HSE06 predicts that NbO₃Rb in R3m has an electronic permittivity of 4.26, a lowest optical vibration at Γ of 162 cm⁻¹ and a highest vibration at Γ, with the longitudinal shift of 802 cm⁻¹.

r²SCAN+rVV10, from the optical spectrum predicts that As₂BeCa in P4/nmm has a plasma energy of the free electrons of 5.33 eV.

r²SCAN+rVV10 predicts that LaH in R-3m has a net moment of 0.33 μB/atom.

r²SCAN predicts that B₂Na₃O₆Sc in P1̄ has a volume of 11.0 Å³/atom. In the lab, B2Na3O6Sc (P21/c) shows a volume of 11.13 Å³/atom (153 K, diffraction).

r²SCAN gives IO3 in R-3 (remark: without LO-TO splitting) a top optical phonon of 694 cm-1.

r²SCAN predicts that F₇K in I4̄3m has an energy of formation of -0.77 eV/atom.

r²SCAN, from the optical spectrum gives rock-salt CNb a plasma energy of the free electrons of 7.66 eV.

r²SCAN+U gives DyCrO3 in Pnma a mean electron mass of 1.33 m_e.